First-principles data

| crystal | space group | lab value | theory | result |
|---|---|---|---|---|
| Mo9H11 | R-3m | - | r²SCAN | density 8.85 g/cm^3; energy relative to competing phases 25 meV/atom; cohesive energy of the solid 3.79 eV atom⁻¹; DOS(E_F) 0.34 per eV per atom |
| LaRh2P2 | I4/mmm | - | r²SCAN | E_f -1.2 eV atom⁻¹ |
| Cs2K3Zn5As5 | Amm2 | - | r2SCAN+rVV10 | V/N 28 A^3/atom |
| Ba3Ge15Si8 | R3c | - | r²SCAN | density 4.77 g/cm^3; energy relative to competing phases 115 meV/atom; cohesive energy of the solid 4.01 eV atom⁻¹; DOS(E_F) 0.58 per eV per atom |
| KP5 | Imm2 | - | r²SCAN | calculated band gap E_g 1.5 eV |
| KBrF4 | I4/mcm | volume = 17.63 Å³/atom (diffraction) | PBE0 | V/N 18 A^3/atom |
| antiperovskite Ti3InN | - | density = 6.15 g/cm³ (cubic, X-ray density) | r²SCAN | density 6.13 g/cm^3; energy relative to competing phases 28 meV/atom; cohesive energy of the solid 5.22 eV atom⁻¹; DOS(E_F) 0.43 per eV per atom |
| K2Cu3Te3 | P4/nmm | - | r²SCAN | density 5.12 g/cm^3; energy relative to competing phases 54 meV/atom; cohesive energy of the solid 3.05 eV atom⁻¹; DOS(E_F) 0.43 per eV per atom |